compound	symmetry	system	method	result	observed
orthorhombic nickel chromate (NiCrO4)	Pnma	-	DFT (PBEsol)	ρ 4.313 g cm⁻³; mean NN distance 1.697 angstrom; a-axis lattice constant 9.947 angstrom; length of lattice vector b 5.740 angstrom; lattice parameter c 4.711 angstrom; mean distance d_avg of the 6 nearest atoms from the Ni site 2.009 angstrom	-
tetragonal Cs2HBr	P4/mmm	-	DFT (PBE)	ρ 3.967 g cm⁻³; mean NN distance 3.569 angstrom; a-axis lattice constant 4.160 angstrom; lattice parameter c 8.389 angstrom; mean distance d_avg of the 8 nearest atoms from the H site 3.523 angstrom	-
cubic HfAg3	Pm-3m	-	DFT (PBE)	ρ 10.93 g cm⁻³; mean NN distance 2.999 angstrom; a-axis lattice constant 4.241 angstrom; mean distance d_avg of the 12 nearest atoms from the Ag site 2.999 angstrom	-
hexagonal GaI3O9	P6_3	-	DFT (PBEsol)	ρ 5.334 g cm⁻³; mean NN distance 1.847 angstrom; a-axis lattice constant 9.056 angstrom; lattice parameter c 5.211 angstrom; mean distance d_avg of the 6 nearest atoms from the Ga site 1.978 angstrom	a = 9.092, c = 5.286 Å (290 K, X-ray structure refinement)
rhombohedral PbSiBi2	R3m	external pressure of 2 GPa	rVV10	ρ 9.256 g cm⁻³; mean NN distance 3.067 angstrom; mean radius of the first coordination shell around the bismuth site 3.020 angstrom	-
AlSb	Immm	-	DFT (PBE)	ρ 5.292 g cm⁻³; mean NN distance 2.852 angstrom; a-axis lattice constant 3.359 angstrom; length of lattice vector b 4.871 angstrom; lattice parameter c 5.704 angstrom; mean distance d_avg of the 8 nearest atoms from the Al site 3.032 angstrom	AlSb (zincblende, F-43m): density = 4.29 g/cm³ (300 K)
hexagonal NbGaP	P-62m	-	DFT (PBEsol)	ρ 6.967 g cm⁻³; mean NN distance 2.577 angstrom; a-axis lattice constant 6.892 angstrom; lattice parameter c 3.365 angstrom; mean distance d_avg of the 10 nearest atoms from the Nb site 2.752 angstrom	-
cubic MnCo3	Pm-3m	-	DFT (PBEsol)	ρ 9.488 g cm⁻³; mean NN distance 2.429 angstrom; a-axis lattice constant 3.436 angstrom; mean distance d_avg of the 12 nearest atoms from the Mn site 2.429 angstrom	-